r²SCAN gives Sn3Cd3Cu2Rb10Sb2 in Cmcm, no. 63 a volume of 39 Å³/atom. r2SCAN+rVV10 gives AlTiHfB6 in P-6m2, no. 187 a volume of 9 Å³/atom. r²SCAN gives Li2O2 in Pbca a volume of 9 Å³/atom. In the lab, Li2O2 (P63/mmc) shows a volume of 8.47 Å³/atom (diffraction). r2SCAN+rVV10 gives Ga3CuAs2Te2 in P-4m2, no. 115 a volume of 25 Å³/atom. r²SCAN predicts that Na4TeO5 in P-1, no. 2 has a volume of 12 Å³/atom. Experimentally, Na4TeO5 (P-1) has a volume of 11.88 Å³/atom (diffraction). r2SCAN+rVV10 predicts that Dy9S8F11 in Imm2, no. 44 has a volume of 15 Å³/atom. HSE06+D3 gives SnSiF6 in R-3m a volume of 12 Å³/atom. HSE06 gives NaGa3Se2O8F6 in R-3m, no. 166 a volume of 14 Å³/atom.